Simulation summary

BiSbTe3, lead replacing bismuth (Pb_Bi) in a sheet, 1 out of 4 by PBEsol → work function 5.1 eV
(11-20) CoMn surface (space group P-6m2), 6.1 Å slab by SevenNet-0 (machine-learned potential) → surface energy 2.2 J/m2
(11-20) ordered Zr0.5Ti0.5C surface (space group R-3m), 9.6 Å slab by LDA → work function 3.4 eV
CoAg (space group P4/nmm) by PET-OMat-S (machine-learned potential) → lowest optical phonon at the zone centre (negative if imaginary) 85.18 cm⁻¹
WSeTe (space group P-3m1) by LDA (remark: doubtful: it includes the strain energy of another functional's geometry) → formation energy -0.3 eV/atom
Pt (space group Fm-3m) by SevenNet-l3i5 (machine-learned potential) → volume 16 Å³/atom; vs experiment: volume = 15.09 Å³/atom (diffraction)
Nb2Al (space group P63/mmc) by BLYP → density of states within about 0.4 eV of the Fermi level 0.736 states/eV per atom
BiSb3Se4Te2 (space group Pm), sheet, 1 layer by LDA → electron affinity 4.8 eV